Formula & Symmetry & System & Functional & Remark & Result & experimental value \\
\hline
tungsten carbide (WC) & #225 & - & DFT (PBE) & - & bulk modulus 371 GPa & WC (P-6m2): bulk modulus = 397 GPa (powder, synchrotron XRD in a diamond anvil cell) \\
GeSi$_{9}$ & #82 & - & revPBE & doubtful & mean electron mass 0.27 electron masses & - \\
CuGeO$_{4}$Sn$_{2}$ & #8 & - & rev-vdW-DF2 & - & density 6.073 g/cm³; mean distance to the nearest neighbour 2.025 Å; lattice constant a 4.949 Å; lattice constant b 4.509 Å; lattice constant c 10.91 Å; β of the conventional cell 100.7 ° & - \\
Cd$_{2}$SeTe & #156 & - & RPBE & - & energy of formation -0.55 eV per atom & - \\
Fe$_{3}$Ni$_{5}$Zn$_{2}$ & #123 & under biaxial strain of -1.5% in the (001) plane & PET-OMat-S (machine-learned potential) & - & volume 11.4 Å³ per atom & - \\
As$_{2}$Co$_{2}$H$_{2}$O$_{10}$Pb & #12 & - & PET-OMat-S (machine-learned potential) & - & shear modulus (Hill average) 37.18 GPa; Young's modulus (Hill average) 95.68 GPa; Poisson's ratio (Hill average) 0.287; longitudinal speed of sound in a polycrystal 4.762 km/s; transverse speed of sound in a polycrystal 2.604 km/s; elastic Debye temperature 384.8 K & - \\
AsHg$_{2}$K$_{2}$Sb & #187 & - & MACE-MPA-0+D3(BJ) (machine-learned potential) & - & energy of formation -0.34 eV per atom & - \\
C$_{4}$Ta$_{5}$Ti$_{3}$ & #156 & - & PET-OMat-S (machine-learned potential) & - & volume 13.5 Å³ per atom & - \\
zirconium silicon telluride (ZrSiTe) & #129 & under biaxial strain of +0.5% in the (100) plane & HSE06 hybrid DFT & - & calculated band gap 0.00 eV & - \\
1T-titanium diselenide & - & under biaxial strain of +0.75% in the (0001) plane & r2SCAN meta-GGA & - & density of states within about 0.2 eV of the Fermi level 0.229 states/eV per atom; mean Fermi velocity 3.749 10⁵ m/s & - \\
CGe$_{3}$Si$_{2}$Sn$_{2}$ & #6 & - & PBE+D3 & - & energy of formation 0.27 eV per atom & - \\
F$_{4}$KNaNi & #107 & - & r2SCAN meta-GGA & - & largest spin moment on one atom 1.669 μB & - \\